DFT results

| compound | symmetry | system | functional | remark | result | experiment |
|---|---|---|---|---|---|---|
| tetragonal SnSrO3 | I4/mcm, No. 140 | -3% biaxial strain in the (001) plane | SevenNet-0 (machine-learned potential) | - | energy relative to the unstrained cell 19.71 meV/atom; mean in-plane stress, positive in tension -7.952 GPa | - |
| Ga2B4N5As | P3m1 | - | HISS | - | calculated band gap 0.0 eV | - |
| V2N | I41/amd | - | PBEsol+DMFT | - | largest lasting moment of a d shell in the paramagnet 0.250 μB; largest instantaneous moment of a d shell 1.837 μB; mass enhancement of the quasiparticles 1.361 | - |
| CuCr3 | Cmmm, No. 65 | - | DFT (PBEsol) | - | lowest optical phonon at the zone centre (negative if imaginary) 68.41 cm⁻¹ | - |
| BiLi5O5 | C2/m, No. 12 | - | HSE06 hybrid DFT | - | volume 10 Å³/atom | BiLi5O5 (Cm): volume = 10.52 Å³/atom (diffraction) |
| TiNb4 | C2/m | +0.8% uniaxial strain along [100] | DFT-LDA | - | density of states within about 0.2 eV of the Fermi level 1.486 states/eV per atom | - |
| PbCsBr3 | Cmcm, No. 63 | - | WC | doubtful: it includes the strain energy of another functional's geometry | energy of formation -1.6 eV/atom | - |
| AgLaSe | P4/nmm, No. 129 | - | sX-LDA | - | calculated band gap 0.0 eV | - |
| ZnMo | I4/mmm, No. 139 | +1% biaxial strain in the (100) plane | r2SCAN meta-GGA | - | lattice constant c 12.05 Å; density 8.915 g/cm³; mean distance to the nearest neighbour 2.647 Å; shortest distance from Zn to its first shell of neighbours 2.649 Å; longest distance from Zn to its first shell of neighbours 3.162 Å; strain normal to the (100) plane -0.733 % | - |
| AlCuAgSc | F-43m, No. 216 | - | SCAN | - | calculated band gap 0.0 eV | - |
| ordered HfSi0.5Ge0.5 | Pmmm, No. 47 | - | r2SCAN meta-GGA | - | volume 18 Å³/atom | - |
| Ga4CuCo2Ir | R-3m, No. 166 | - | MACE-MPA-0 (machine-learned potential) | without LO-TO splitting | top optical phonon 205 cm-1 | - |